Computed values

## TlBaLaCuO5 (space group #4)
r²SCAN results
formation enthalpy: -2.1 eV/atom

## Yb2Pt (space group #205)
PBE results
theoretical bandgap energy: 0.0 eV

## chalcopyrite CuBS2
evGW0 from PBE results
evGW0 direct band gap: 2.68 eV
experiment: band gap 3.61 eV (powder, UV-Vis diffuse reflectance)

## CsFe2N2 (space group #139)
r²SCAN results
highest magnetic moment on any atom: 2.52 Bohr magnetons
magnetization: 0.00 T
Fermi-level spin polarization magnitude: 0.0 %
magnetic energy difference ΔE = E_other − EFM (lowest-energy other order): -328 meV per magnetic atom

## K4CaU3O12 (space group #229)
HSE06 results
theoretical smallest valence-to-conduction band separation at the same k-point: 4.04 eV

## barium ditelluride (space group #140)
rev-vdW-DF2 results
net spin moment: 0.0 Bohr magnetons per atom

## MoCuSi2 (space group #129)
r²SCAN results
volume: 13 Å3/atom

## CoZnGe (space group Imm2)
r²SCAN results
net spin moment: 0.0 Bohr magnetons per atom

## TlTaSBr4 (space group #5)
HSE06 results
theoretical smallest valence-to-conduction band separation at the same k-point: 2.92 eV

## chalcopyrite zinc silicon phosphide
PBE results
mass density: 3.34 g/cm^3
decomposition energy (negative if stable): -131 meV per atom
atomisation energy per atom: 3.49 eV/atom
experiment: density 3.39 g/cm³ (X-ray)

## UIrAl (space group P-62m)
r²SCAN results
highest magnetic moment on any atom: 1.93 Bohr magnetons
magnetization: 0.00 T
Fermi-level spin polarization magnitude: 0.0 %
magnetic energy difference ΔE = E_other − EFM (lowest-energy other order): -10 meV per magnetic atom
experiment: ordered moment 0.93 μB (for U, neutron diffraction), saturation moment per atom 0.32 μB (magnetization)

## nantokite (copper(I) chloride)
r2SCAN+rVV10 results
mass density: 4.36 g/cm^3
decomposition energy (negative if stable): 55 meV per atom
atomisation energy per atom: 3.30 eV/atom
experiment: density 4.14 g/cm³ (cubic, 298 K), cohesive energy 144.4 kcal/mol (298 K)